Task: estimate the rVV10 result for monoclinic SnReS4 (space group C2/m, monoclinic).
Answer: magnetic moment 0.15 μ_B/atom

Q: What does GGA-PBEsol give for AuAlSnSe4 (space group I-4)?
A: The c13 is 29.78 GPa, the c33 is 51.66 GPa, the c44 is 22.95 GPa, the Poisson's ratio from the Hill-averaged bulk and shear moduli is 0.297, the polycrystalline longitudinal sound velocity is 3.028 km s⁻¹ and the speed of sound (shear waves, polycrystal) is 1.627 km s⁻¹.

Task: estimate the GGA-PBEsol result for L10 CoPt (space group P4/mmm) (-0.5% uniaxial strain along [001]).
Answer: magnetic moment 1.09 μ_B/atom
As measured, unstrained CoPt (P4/mmm) has a net moment of 1.2 μB/atom.

Q: What does MACE-MPA-0 (machine-learned potential) give for monoclinic MgCdZn4O6 (space group Cm, monoclinic)?
A: The lowest zone-center optical phonon frequency (negative if imaginary) is 84.65 cm⁻¹.